Computed values

Compound & Symmetry & System & Functional & Remark & Result & experimental value \\
\hline
GaAlPSb & R3m & - & DFT-PBE & without LO-TO splitting & highest Γ-point phonon frequency 362 cm-1 & - \\
Ag$_3$AsS$_4$ & Pmn2$_1$, orthorhombic & - & MACE-MPA-0 (machine-learned potential) & - & volume 23.4 Å^3/atom & volume = 22.33 Å³/atom (diffraction) \\
CdZn$_3$S$_3$Se & Cm, monoclinic & neutral sulfur vacancy (V$_{\mathrm{S}}$) (site 3 of 3), biaxially strained by +1.6% in the (001) plane (ordered-cell indices), supercell of 32 atoms & HSE03 & - & calculated widest gap in the density of states around E$_F$ 1.894 eV; calculated HOMO-LUMO energy gap ΔE$_{HL}$ 1.894 eV & - \\
Au$_4$PbSiP$_4$ & Amm2, orthorhombic & - & PET-MAD-S 1.6 (machine-learned potential) & - & volume 20.3 Å^3/atom & - \\
In$_2$Al$_2$P$_3$As & Amm2, orthorhombic & - & DFT-PBE & - & a-axis lattice constant 4.090 Å; lattice parameter b 8.152 Å; lattice parameter c 11.58 Å & - \\
HgZn2S2Se & P3m1 & - & MACE-MPA-0+D3(BJ) (machine-learned potential) & - & elastic modulus C$_{44}$ 8.49 GPa; ν (Hill average) 0.392 & - \\
ordered AlTe$_{0.5}$Se$_{0.5}$ & P6$_3$mc, hexagonal & arsenic at the selenium position (As$_{\mathrm{Se}}$), substituted fraction x = 1/8 & DFT-r2SCAN & doubtful: the moment doesn't fit the electron count, so bands are partly filled on this k-mesh & total spin magnetic moment of the cell 0.556 Bohr magnetons; maximum spin magnetic moment on a single atom 0.078 Bohr magnetons & - \\
BiSb$_3$Se$_2$Te$_4$ & Cm, monoclinic & freestanding sheet, layer number N = 1 & RPBE+D3 & - & m$_e$* 0.10 m₀ & - \\
CsTlClI & P4mm & (110) surface, 6.8 Å film & DFT-PBEsol & - & E$_{vac}$ − E$_{VBM}$ 4.91 eV & - \\
VPBr & P63mc & sheet, 2 layers & DFT (LDA) & - & magnetic moment 0.05 Bohr magnetons per atom & - \\
Cs$_5$AgSeS$_2$ & Cm, monoclinic & - & DFT-PBE & - & heat of formation -0.84 eV/atom & - \\
Li$_2$AuCd & Fm$\bar{3}$m, cubic & gallium at the cadmium position (Ga$_{\mathrm{Cd}}$), substituted fraction x = 1/8 & AM05 & doubtful: it includes the strain energy of another functional's geometry & substitution energy 0.03 eV & - \\
RbO$_3$Br & R3m, rhombohedral & - & DFT-r2SCAN & - & volume 18.0 Å^3/atom & - \\
KMo$_3$S$_3$ & P6$_3$/m, hexagonal & tungsten at the molybdenum position (W$_{\mathrm{Mo}}$), substituted fraction x = 1/12 & DFT-r2SCAN & doubtful: it includes the strain energy of another functional's geometry & substitution energy 0.48 eV & - \\
orthorhombic MnP & Pnma & (001) surface, 11.7 Å film & DFT (LDA) & - & WF 5.03 eV & - \\
PbSrNb2O6 & Cmmm & - & DFT-r2SCAN & - & a-axis lattice constant 5.726 Å; lattice parameter b 5.729 Å; lattice parameter c 8.090 Å & - \\
GeCrTe$_3$ & R$\bar{3}$, rhombohedral & - & PBE+D3(BJ) & - & magnetic moment 0.60 Bohr magnetons per atom & net moment = 0.6 μB/atom (roughly, at 2 K, by SQUID magnetometry, on a single crystal) \\
β-InSe & P6$_3$/mmc, hexagonal & freestanding sheet, 2 monolayers & DFT (LDA) & - & electron affinity χ 4.75 eV & InSe (layered, R3m): electron affinity = 4.45 eV (few layers) \\
Fe$_2$CoNiB$_2$ & Fmm2, orthorhombic & (110) facet, film thickness 7.2 Å & DFT-PBE & - & mean density of states in a window of roughly ±0.2 eV centred on E$_F$ 0.800 states/eV per atom; spin polarization P close to the Fermi level -43.65 %; maximum spin magnetic moment on a single atom 2.749 Bohr magnetons & - \\
NiPtCd$_2$Al$_8$ & P2/m, monoclinic & neutral cadmium vacancy (V$_{\mathrm{Cd}}$) (site 2 of 2), 24-atom supercell & DFT-PBEsol & - & mean density of states in a window of roughly ±0.4 eV centred on E$_F$ 0.369 states/eV per atom & - \\
Zr$_4$Co$_7$Si$_6$ & Im$\bar{3}$m, cubic & tin at the silicon position (Sn$_{\mathrm{Si}}$), 16.7% Sn doping & DFT-PBEsol & - & mean density of states in a window of roughly ±0.4 eV centred on E$_F$ 0.417 states/eV per atom & - \\
In8Al2P6Sb3As & Pm & - & DFT (LDA) & - & heat of formation -0.16 eV/atom & - \\
rocksalt SnAs & Fm$\bar{3}$m, cubic & (001) facet, film thickness 8.6 Å & WC & doubtful & surface energy 0.56 J/m^2 & - \\
B2 MgAu & Pm$\bar{3}$m, cubic & neutral magnesium vacancy (V$_{\mathrm{Mg}}$), 32-atom supercell & DFT-PBEsol & doubtful & mean density of states in a window of roughly ±0.4 eV centred on E$_F$ 0.300 states/eV per atom & - \\
SrTl & P4/mmm & Ba substituting for Sr, under +2.4% of biaxial strain in the (001) plane, 1 in 16 & DFT-PBEsol & - & substitution energy 0.06 eV & - \\
KLaSiCO$_6$ & Pmn2$_1$, orthorhombic & - & SevenNet-0 (machine-learned potential) & - & maximum zone-centre vibrational frequency of the computational cell 1511 cm-1 & - \\
PtCu$_5$ & C2/m, monoclinic & (100) facet, film thickness 5.2 Å & DFT-PBEsol & - & calculated band-gap energy 0.00 eV & - \\
Hf$_4$TiCrN$_6$ & Cmmm, orthorhombic & - & DFT-PBE & - & magnetic moment 0.24 Bohr magnetons per atom & - \\
Li$_4$NI & R$\bar{3}$m, rhombohedral & neutral iodine vacancy (V$_{\mathrm{I}}$), 24-atom supercell & DFT-PBE & doubtful & total spin magnetic moment of the cell 0.111 Bohr magnetons; maximum spin magnetic moment on a single atom 0.001 Bohr magnetons & - \\
TaNb$_2$Co$_8$Al & Cm, monoclinic & - & DFT-PBE & - & average distance between Ta and its 12 nearest neighbours 2.620 Å; average distance between Nb and its 12 nearest neighbours 2.612 Å & - \\
W$_3$Ge$_2$Si$_4$ & Fmm2, orthorhombic & neutral germanium on the silicon site (Ge$_{\mathrm{Si}}$) (next to 5 Si and 5 W), 27-atom supercell & DFT-PBE & - & mean density of states in a window of roughly ±0.4 eV centred on E$_F$ 0.180 states/eV per atom & - \\
15R-SiC & R3m, rhombohedral & - & DFT (LDA) & - & a-axis lattice constant 3.067 Å; lattice parameter c 37.63 Å & a = 3.073, c = 37.7 Å (15R) \\